DFT results

According to HSE06 hybrid DFT, the Cd$_2$P$_3$I (010) surface (No. 15) (13.9 Å film) has a calculated direct band gap of 0.887 eV. Experiment gives bulk Cd2P3I (Cc) a band gap of 1.83 eV.
At the optPBE-vdW level, the Zn$_3$S$_2$Te (10$\bar{1}$0) surface (No. 186) (6.8 Å film) shows a calculated direct band gap of 0.584 eV.
At the HSE06 hybrid DFT level, the La$_2$WN$_4$ (001) surface (No. 70) (6.6 Å film) shows a calculated direct band gap of 2.228 eV.
At the r2SCAN+D3(BJ) level, a sheet of AuPS2 (Pm) (1 layer) shows a calculated direct band gap of 1.224 eV.